Computed values

Task: estimate the vdW-DF-cx result for LiHgB2C2 (P-3m1, No. 164) (remark: doubtful: it includes the strain energy of another functional's geometry).
Answer: formation energy from the elements 0.01 eV per atom

Task: estimate the PBE result for RbSr2AsI2 (P-6m2, No. 187).
Answer: lowest zone-center optical phonon frequency (negative if imaginary) 37.46 cm⁻¹

Q: What does r2SCAN give for CdMg2ZnS3Se (Cm, No. 8) (ε_biax = +1.2% in the (001) plane)?
A: The directionally averaged hole effective mass (harmonic mean) is 0.552 mₑ, the elastic strain energy is 1.132 meV/atom and the average in-plane stress (σxx + σyy)/2 (tensile > 0) is 0.681 GPa.

Task: estimate the RPBE result for Na6MnTe4 (P63mc) (spins ferromagnetic).
Answer: net magnetization 0.45 μB/atom

Task: estimate the PBE+D3(BJ) result for NaSi2N3 (Cmc2_1, No. 36) (sheared by +2.25% between the [100] and [001] axes).
Answer: elastic strain energy 1.488 meV/atom and shear stress σs 2.000 GPa

Task: estimate the PBE+D3(BJ) result for Li3Ag3H5Br (P3m1, No. 156).
Answer: DOS near EF (about ±0.4 eV) 0.073 states/eV per atom

Q: What does HSE06 give for a sheet of HfSnS2Se2 (+1.5% uniaxial strain in its plane, at right angles to a shortest lattice vector)?
A: The theoretical smallest direct gap is 1.035 eV.

Task: estimate the HSE06@PBE result for ordered AlP0.25As0.75 (Pmm2, No. 25) (ε_biax = +1% in the (001) plane).
Answer: theoretical smallest direct gap 2.006 eV

Task: estimate the GLLB-SC result for Ge4SSe2Te (Pm).
Answer: directionally averaged hole effective mass (harmonic mean) 0.359 mₑ

Q: What does PBE give for YW6P4Cl4 (P-1, No. 2) (under uniaxial strain of -0.8% in the [010] direction)?
A: The longest center-to-vertex distance in the W coordination polyhedron is 3.086 Å and the average Poisson strain is 0.114 %.

Task: estimate the HSE06@PBE result for Mg2TlAlCl8 (Cmmm, No. 65) (at 2 GPa).
Answer: theoretical smallest direct gap 3.657 eV

Q: What does SevenNet-0 (machine-learned potential) give for CdZnGeO4 (Imma)?
A: The formation energy from the elements is -1.37 eV per atom.

Task: estimate the HSEsol result for ordered Sn0.25Si0.75 (P3m1, No. 156).
Answer: theoretical smallest direct gap 0.690 eV

Q: What does PBE give for TiPtSSe3 (P3m1)?
A: The DOS near EF (about ±0.2 eV) is 0.306 states/eV per atom.

Task: estimate the MACE-MPA-0 (machine-learned potential) result for CdHgS2 (P-4m2) (-0.75% biaxial strain in the (001) plane).
Answer: lowest zone-center optical phonon frequency (negative if imaginary) 32.21 cm⁻¹

Q: What does PBE give for ordered Hg0.25Zn0.75S (P3m1, No. 156) (ε_biax = -0.75% in the (0001) plane)?
A: The directionally averaged hole effective mass (harmonic mean) is 0.411 mₑ, the elastic strain energy is 1.060 meV/atom and the average in-plane stress (σxx + σyy)/2 (tensile > 0) is -0.899 GPa.

Q: What does PBE give for Ca3AsSb (Pmm2, No. 25) (ε_biax = -1% in the (001) plane)?
A: The elastic strain energy is 1.515 meV/atom and the average in-plane stress (σxx + σyy)/2 (tensile > 0) is -0.633 GPa.

Q: What does PBEsol give for rutile HfO2 (remark: doubtful)?
A: The energy difference ΔE with respect to the fluorite structure is -13.01 meV/atom.

Task: estimate the PBE+U result for EuCoGa4 (Cmcm, No. 63).
Answer: cell length a 4.157 Å, lattice parameter b 16.14 Å and c lattice constant 6.616 Å

Q: What does rVV10 give for InBiS2 (P-6m2)?
A: The DOS near EF (about ±0.2 eV) is 0.220 states/eV per atom and the average vF is 3.842 10⁵ m/s.

Task: estimate the PBEsol result for CeRu2Si2 (I4/mmm).
Answer: V/N 16.6 Å³ per atom
In the lab, it shows a volume of 17.15 Å³/atom (diffraction).

Q: What does r2SCAN give for C14 TiFe2 (under uniaxial strain of +2.4% in the [0001] direction) (remark: doubtful)?
A: The DOS near EF (about ±0.4 eV) is 0.649 states/eV per atom, the spin polarisation of the electronic states near the Fermi level is -13.36 % and the highest spin magnetic moment among all atomic sites is 2.442 Bohr magnetons.
When TiFe2 (P63/mmc) is measured, the ordered moment is 1.4 μB (for Fe, the largest, on the 6h site, at 4 K).

Task: estimate the PBEsol result for In3P2As (Imm2, No. 44) (remark: doubtful: it includes the strain energy of another functional's geometry).
Answer: formation energy from the elements -0.20 eV per atom

Task: estimate the PBEsol result for Pb2ZrSnO6 (I4mm, No. 107) (with the lattice vectors of Pb2ZrTiO6).
Answer: directionally averaged hole effective mass (harmonic mean) 0.565 mₑ